Compound, Symmetry, System, Functional, Result, experiment
MnTiF6, P-1, -3% isotropic strain within the (010) plane, PET-OMat-S (machine-learned potential), volume 15 Å³/atom, -
CsK2F3, P-3m1, -, PBEsol, formation energy -2.7 eV/atom, -
LiNbO3, P4mm, -, r2SCAN, volume 13 Å³/atom, "LiNbO3 (R3c): volume = 10.62 Å³/atom (293 K, diffraction)"
Au2GaSn2, Cmc21, +2.4% uniaxial strain along [010], HSE12s, theoretical band gap 0.0 eV, -
calcium ferrite-type CaAl2O4, Pnma, -, HSE06, electron effective mass 0.81 m_e, -
MgSbTe2I, C2/m, -, r2SCAN, hole mass (harmonic mean over directions) 0.527 m_e, -
RbAsS3, Immm, in the CsAsS3 lattice, HSE06, theoretical smallest direct gap 2.685 eV; hole mass (harmonic mean over directions) 1.439 m_e, -
NaCdCl3, R-3, on the lattice of NaCdBr3, PBEsol, elastic constant C33 14.02 GPa; elastic constant C44 2.98 GPa; Poisson's ratio (Hill average) 0.269; longitudinal speed of sound in a polycrystal 2.438 km/s; transverse speed of sound in a polycrystal 1.370 km/s; elastic Debye temperature 148.2 K, -